Calculated properties

With rev-vdW-DF2, we obtain for PbSiC2 [Pmm2] a volume per atom of 16 Å³/atom. With hybrid DFT (HSE06), we obtain for Y2C3N6 [C2/m] a volume per atom of 13 Å³/atom. With TPSS, we obtain for Mg2ZrGeO6 [R3] a volume per atom of 11 Å³/atom. With OFR2, we obtain for Sr2CaAl7 [P-4m2] a volume per atom of 24 Å³/atom. With DFT (r2SCAN), we obtain for NaTaF6 (sodium hexafluorotantalate) [Fm-3m] (+1% equibiaxial strain in (111)) a volume per atom of 18 Å³/atom. With DFT (r2SCAN), we obtain for SrCaAg2AsP [P-3m1] (-1.5% equibiaxial strain in (0001)) a volume per atom of 22 Å³/atom. Calculations on AuInSn [P4mm] (at 4 GPa) with DFT (PBEsol) yield a volume per atom of 21 Å³/atom. With PET-OMAD-S+D3(BJ) (machine-learned potential), we obtain for AgAlGeS4 [I-4] (+2% uniaxial strain along [001]) a volume per atom of 21 Å³/atom. With N12, we obtain for NiAs-type beryllium telluride (pressure: 10 GPa) a volume per atom of 17 Å³/atom. Calculations on HgInSbSe [R3m] with WC yield a volume per atom of 32 Å³/atom. With hybrid DFT (HSE06), we obtain for Cu4AlInS6 [Cm] (+2% strain applied along the [001] axis) a volume per atom of 19 Å³/atom. With DFT (PBEsol), we obtain for Cr2Ni3 [I4/mmm] a volume per atom of 11 Å³/atom. Calculations on BaLuP2O8 [P-3m1] (pressure: 8 GPa) with PET-OMat-S (machine-learned potential) yield a volume per atom of 15 Å³/atom. With DFT (r2SCAN), we obtain for Cr6IrRh [Pm-3] a volume per atom of 12 Å³/atom. With rVV10, we obtain for C7H5Br2NO2 [P-1] (+3% strain applied along the [001] axis) a volume per atom of 12 Å³/atom. Experiment gives unstrained C7H5Br2NO2 (P-1) a volume of 12.35 Å³/atom (293 K, diffraction). With DFT (PBEsol), we obtain for BaSnO3 (barium metastannate) [P21/m] a volume per atom of 21 Å³/atom. Experimentally, BaSnO3 (Pm-3m) has a volume of 13.87 Å³/atom (diffraction). Calculations on CoIn2 [Fddd] (+1.5% strain applied along the [001] axis) with DFT (r2SCAN) yield a volume per atom of 18 Å³/atom. As measured, unstrained CoIn2 (Fddd) has a volume of 18.46 Å³/atom (diffraction). With DFT (r2SCAN), we obtain for Ag2FeCuP2O8 [P-4] a volume per atom of 13 Å³/atom. With r2SCAN+rVV10, we obtain for Ta4Mn [I4/m] a volume per atom of 16 Å³/atom. Calculations on TaTiNb5Pd [Immm] (+2.4% strain applied along the [100] axis) with PET-MAD-S 1.6 (machine-learned potential) yield a volume per atom of 18 Å³/atom. With SCAN+rVV10, we obtain for C12H16Cl2AgN4O8 [P-1] a volume per atom of 9 Å³/atom. With mBEEF, we obtain for B2 rhodium aluminide (+0.75% equibiaxial strain in (001)) a volume per atom of 13 Å³/atom. With DFT (r2SCAN), we obtain for Pd3Si4 [C2/m] (-1% equibiaxial strain in (001)) a volume per atom of 16 Å³/atom. With HSE06+D3, we obtain for In7GaSe4S4 [P3m1] (+1.5% uniaxial strain along [0001]) a volume per atom of 28 Å³/atom.